DFT results

According to DFT-r2SCAN, AlB2-type scandium diboride has a frequency of the lowest Γ-point optical mode (negative values denote imaginary frequencies) of 419.4 cm-1.

At the DFT-r2SCAN level, Cd2Mg3ZnS6 (cadmium magnesium zinc sulfide) [P1] shows a directional harmonic mean hole mass ⟨1/m_h*⟩⁻¹ of 0.559 m₀, a max. Γ phonon freq. (computed cell) of 359.4 cm-1 and a ΔE_mix vs. Cc CdZn2S3 and Cc CdMg2S3 of 3.648 meV per atom.

According to DFT (LDA), PdSi (palladium monosilicide) [P4/nmm] has an average volume per atom of 13.7 Å³/atom. Measurements on PdSi (Pnma) find a volume of 14.51 Å³/atom (diffraction).

According to rev-vdW-DF2, Ta2O5 (ditantalum pentoxide) [Pmmn] has an average volume per atom of 13.7 Å³/atom. In experiments on Ta2O5 (Pmmm), the volume is 12.73 Å³/atom (diffraction).

According to r2SCAN+D3(BJ), K2SeO3 [P-3m1] has a directional harmonic mean hole mass ⟨1/m_h*⟩⁻¹ of 3.441 m₀ and a max. Γ phonon freq. (computed cell) of 839.6 cm-1.

According to rev-vdW-DF2, Hf2NbN3 (hafnium niobium nitride) [Immm] (remark: doubtful: it includes the strain energy of another functional's geometry) has a ΔH_f of -1.70 eV atom⁻¹.

According to DFT-r2SCAN, TaCuNi intermetallic [P63/mmc] (at the lattice parameters of TaIrNi) has a net magnetic moment μ of 0.00 μB/atom.

At the HLE17 level, Al3CuAs2Se2 [P-4m2] shows a conduction-band effective mass of 0.17 m₀.

According to DFT-r2SCAN, MgSeO4 [I-4] has an average volume per atom of 18.5 Å³/atom.

According to DFT (LDA), Mn2Zn2S3Te [Pm] has a ΔH_f of -0.38 eV atom⁻¹.

At the DFT-PBEsol level, NbVW intermetallic [P3m1] shows an intrinsic resistivity at 300 K of 13.6 μΩ cm.

At the DFT-r2SCAN level, SnGe (tin germanide) [Pmma] (P = 2 GPa) shows an average volume per atom of 27.9 Å³/atom.

According to DFT-PBEsol, Pd4CuGaP (palladium copper gallium phosphide) [P4/mmm] has a frequency of the lowest Γ-point optical mode (negative values denote imaginary frequencies) of 87.60 cm-1, a basal-plane ρ_e-ph at 300 K of 13.04 μΩ cm, a c-axis ρ_e-ph at 300 K of 9.786 μΩ cm, a λ of 0.275 and a mean free path of electrons at 300 K of 13.09 nm.

At the PET-OMAD-S (machine-learned potential) level, YScB4 (yttrium scandium boride) [Pmmm] (superlattice with 1/1 periodicity) shows an average volume per atom of 10.9 Å³/atom.

According to DFT-PBEsol, AgCd2AlSe4 [I-42m] (remark: doubtful) has a static k value of 10.7.

At the DFT-HSE06 level, CrAu3 intermetallic [Pm-3m] shows a density of states within about 0.2 eV of the Fermi energy of 0.240 states/eV per atom, a spin polarization P close to the Fermi level of -32.42 % and a maximum atom-resolved spin moment of 4.002 μB.